perovskite YCrO<sub>3</sub>, ε_[100] = +1.6%, uniaxial; PBEsol (remark: not the ground state); calculated E<sub>g</sub> 0.97 eV
Cd<sub>7</sub>STe<sub>6</sub> (space group R3m); HSE06; calculated E<sub>g</sub> 1.21 eV
Ge3SSe5 (space group P31m); HSEsol; calculated E<sub>g</sub> 0.43 eV
Ba2FePbO6 (space group Fm-3m), at 12 GPa; PBEsol+DMFT (remark: not the ground state); calculated E<sub>g</sub> 0.00 eV
MnPd3Cu4 (space group Immm); PBEsol; calculated E<sub>g</sub> 0.00 eV
Mg<sub>4</sub>BC (space group P3m1); HSE06; calculated E<sub>g</sub> 0.00 eV
Pb<sub>3</sub>Sn<sub>2</sub>HgSe<sub>6</sub> (space group C2/m); WC; calculated E<sub>g</sub> 0.00 eV
hexagonal GaTe, at 4 GPa; r²SCAN+D3(BJ) (remark: doubtful: the gap is so narrow that the bands may be crossed or inverted); calculated E<sub>g</sub> 0.07 eV [experiment: GaTe (P63/mmc): smallest direct gap = 1.45 eV (film, optical transmission)]
CoPd2 (space group Cmcm), spins up-up-down-down; HSE06; calculated E<sub>g</sub> 0.00 eV
BaIrIn<sub>2</sub> (space group Cmcm), biaxially strained by +1% in the (001) plane; PBEsol; calculated E<sub>g</sub> 0.00 eV
D019 V<sub>3</sub>Sn; r²SCAN+rVV10; calculated E<sub>g</sub> 0.00 eV [experiment: V3Sn (A15, Pm-3n): band gap = 0 eV (a metal, no gap)]
Hf<sub>6</sub>SnBi<sub>2</sub> (space group P-62m), under uniaxial strain of +3% in the [0001] direction, other dimensions fixed; HISS; calculated E<sub>g</sub> 0.00 eV
Cu<sub>3</sub>TaS<sub>3</sub>Te (space group R3m), ε_[1-100] = -1%, uniaxial; HSE06; calculated E<sub>g</sub> 2.48 eV
LiGa<sub>6</sub>Al (space group P4/mmm), at 10 GPa; PBEsol; calculated E<sub>g</sub> 0.00 eV
Ti<sub>3</sub>MoN<sub>4</sub> (space group R-3m), biaxially strained by +2% in the (0001) plane; LDA; calculated E<sub>g</sub> 0.00 eV
orthorhombic-I ZrO<sub>2</sub> (space group Pbca); evGW@r²SCAN; calculated E<sub>g</sub> 5.67 eV [experiment: ZrO2 (P21/c): band gap = 5.5 eV]